Benchmark for A15 V3Sb (Pm-3n)

Band gap: calculated: rSCAN 0.00 eV; rev-vdW-DF2 0.00 eV; DFT-PBE 0.00 eV; DFT-HSE06 0.00 eV; LAK 0.00 eV; WC 0.00 eV; PBEsol+DMFT 0.00 eV; LDA (VWN) 0.00 eV; rVV10 0.00 eV; AM05 0.00 eV; DFT-PBEsol 0.00 eV; MS2 0.00 eV; DFT (LDA) 0.00 eV; DFT-r2SCAN 0.00 eV | expt.: 0 eV (A15, a metal, no gap)
Lattice constant a: calculated: DFT-PBE 4.932 Å; DFT-PBEsol 4.871 Å; DFT-r2SCAN 4.905 Å | expt.: 4.932 Å (A15); 4.941 Å (A15); 4.9 Å (diffraction)
Volume: calculated: PW91 15.04 Å³/atom; DFT-HSE06 14.49 Å³/atom; DFT-PBE 15 Å³/atom; DFT-PBEsol 14.45 Å³/atom; MACE-MPA-0 (machine-learned potential) 15.14 Å³/atom; SevenNet-l3i5 (machine-learned potential) 15.02 Å³/atom; PET-MAD-S 1.6 (machine-learned potential) 14.75 Å³/atom; DFT-r2SCAN 14.75 Å³/atom; DFT (LDA) 14.05 Å³/atom; rev-vdW-DF2 14.69 Å³/atom; SevenNet-0 (machine-learned potential) 14.96 Å³/atom; r²SCAN+SOC 14.75 Å³/atom; AM05 14.42 Å³/atom; MS1 14.81 Å³/atom | expt.: 14.71 Å³/atom (diffraction); 15.07 Å³/atom (diffraction)